Computed values

Measurements on unstrained AlAs (F-43m) find a volume of 22.67 Å³/atom (diffraction). When zincblende AlAs (+0.75% biaxial strain in the (110) plane) is calculated with GFN1-xTB (tight binding), the volume is 22 A^3/atom. In experiments on GaP (F-43m), the density is 4.138 g/cm³ (zinc blende) and a = 5.451 Å (zincblende, 298 K). We ran PBEsol on zinc-blende GaP in F-43m and found that its theoretical density is 4.157 g/cm3, its average nearest-neighbor distance is 2.355 Å, its a is 5.439 Å and its Ga-site bond length averaged over the 4 nearest neighbours is 2.355 Å. We ran r²SCAN on ZrIn in P4/nmm and found that its calculated bandgap energy is 0.0 eV. We ran PBEsol on C15 ScAl2 in Fd-3m (remark: without LO-TO splitting) and found that its top zone-centre optical mode is 475 cm⁻¹. We ran r²SCAN on WNi in Pm-3m (on the lattice of WMo) and found that its magnetic moment is 0.1 Bohr magnetons per atom. We ran PBEsol on B2AsBi in P-4m2 (remark: without LO-TO splitting) and found that its top zone-centre optical mode is 635 cm⁻¹. When W2IrAg in Pmm2 is calculated with SevenNet-l3i5 (machine-learned potential), the lowest zone-center optical phonon frequency (negative if imaginary) is 62.34 cm⁻¹. In the lab, BN (hexagonal (h-BN), P63/mmc) shows a smallest direct gap of 6.4 eV (film, 300 K, photocurrent spectroscopy). We ran GFN1-xTB (tight binding) on BN in F-43m (-3% uniaxial strain along [110]) and found that its calculated smallest direct gap is 9.430 eV. In experiments on unstrained AlN (P63mc), the volume is 10.43 Å³/atom (diffraction). We ran MEAM (force field) on wurtzite AlN in P63mc (+4.5% biaxial strain in the (0001) plane) and found that its volume is 11 A^3/atom. We ran PBEsol on NbTiN2 in R3m and found that its bulk modulus is 228 GPa. When antifluorite Li2O is calculated with PW91, the calculated smallest direct gap is 5.426 eV. Experimentally, Mg3Sb2 (P-3m1) has a band gap of 0.8 eV. When trigonal Mg3Sb2 is calculated with HSE06@PBE, the calculated bandgap energy is 0.6 eV.